crystal	space group	system	functional	result	experimental value
AlVSe₄	I4̄	-	GGA-PBEsol	a 5.452 Å; unit-cell edge length c 10.14 Å; ρ_calc 4.340 g cm⁻³; mean nearest-neighbour distance 2.302 Å; d_min(Se–first shell) 2.281 Å; distance from selenium to the furthest atom in its first coordination sphere 2.410 Å	-
ordered Mg₀.₅Zn₀.₅Se	Cm	-	r²SCAN	a 7.118 Å; lattice parameter b 12.32 Å; unit-cell edge length c 6.694 Å; ρ_calc 4.203 g cm⁻³; mean nearest-neighbour distance 2.484 Å; interaxial angle β in the conventional cell 90.01 degrees	-
HfCo₅NiGe₆	Cmm2	+1.5% strain applied along the [100] axis	GGA-PBEsol	a 5.079 Å; lattice parameter b 8.575 Å; unit-cell edge length c 7.680 Å; ρ_calc 9.608 g cm⁻³; mean nearest-neighbour distance 2.423 Å; d_min(Ge–first shell) 2.391 Å	-
ZrO2	Pca21	-	r²SCAN	a 5.288 Å; lattice parameter b 5.076 Å; unit-cell edge length c 5.100 Å; ρ_calc 5.979 g cm⁻³; mean nearest-neighbour distance 2.071 Å; d_min(Zr–first shell) 2.041 Å	a = 5.26, b = 5.068, c = 5.077 Å (diffraction, on the paper's own axes); ZrO2 (baddeleyite, P21/c): density = 5.73 g/cm³ (single crystal, approximate, natural mineral)
ordered HfS₀.₄Se₁.₆	P3̄m1	(0001) in-plane biaxial strain of +3%	PBE+D3(BJ)	a 3.805 Å; unit-cell edge length c 29.68 Å; ρ_calc 7.088 g cm⁻³; mean nearest-neighbour distance 2.655 Å; d_min(S–first shell) 2.566 Å; distance from sulfur to the furthest atom in its first coordination sphere 2.566 Å	-
TiSiC₂	P3m1	+1.5% strain applied along the [11̄00] axis	r²SCAN	a 3.223 Å; unit-cell edge length c 10.58 Å; ρ_calc 3.519 g cm⁻³; mean nearest-neighbour distance 1.940 Å; d_min(Si–first shell) 1.888 Å; distance from silicon to the furthest atom in its first coordination sphere 1.957 Å	-
BaSrRu2O6	Amm2	-1.5% biaxial strain in the (100) plane	GGA-PBE	a 7.610 Å; lattice parameter b 3.233 Å; unit-cell edge length c 10.35 Å; ρ_calc 6.827 g cm⁻³; mean nearest-neighbour distance 2.126 Å; d_min(O–first shell) 1.961 Å	-
HfN	P6₃/mmc	5 GPa, relaxed from the NiAs prototype	GGA-PBEsol	a 3.095 Å; unit-cell edge length c 5.575 Å; ρ_calc 13.82 g cm⁻³; mean nearest-neighbour distance 2.266 Å; shortest Hf nearest-neighbor distance 2.266 Å	HfN (NaCl type, Fm-3m) at ambient pressure: density = 13.8 g/cm³ (X-ray density)
YVCo₃Si	P6/mmm	-	GGA-PBE	a 5.183 Å; unit-cell edge length c 7.249 Å	-
ordered Mg₀.₂₅Zn₀.₇₅O	I4̄2m	(001) in-plane biaxial strain of -1.5%	GGA-PBEsol	a 4.486 Å; unit-cell edge length c 9.309 Å; ρ_calc 5.044 g cm⁻³; mean nearest-neighbour distance 1.964 Å; d_min(O–first shell) 1.960 Å; distance from oxygen to the furthest atom in its first coordination sphere 1.970 Å	-
hexagonal ReB₂	-	-	GGA-PBEsol	a 2.895 Å; unit-cell edge length c 7.464 Å; ρ_calc 12.74 g cm⁻³; mean nearest-neighbour distance 1.955 Å; d_min(Re–first shell) 2.225 Å; distance from rhenium to the furthest atom in its first coordination sphere 2.251 Å	a = 2.9, c = 7.478 Å (hexagonal, powder), density = 12.669 g/cm³ (X-ray)
ordered NbSe₁.₅Te₀.₅	P3m1	(0001) in-plane biaxial strain of -2%	PBE+D3(BJ)	a 3.403 Å; unit-cell edge length c 12.58 Å; ρ_calc 7.244 g cm⁻³; mean nearest-neighbour distance 2.613 Å; d_min(Nb–first shell) 2.570 Å; distance from niobium to the furthest atom in its first coordination sphere 2.778 Å	-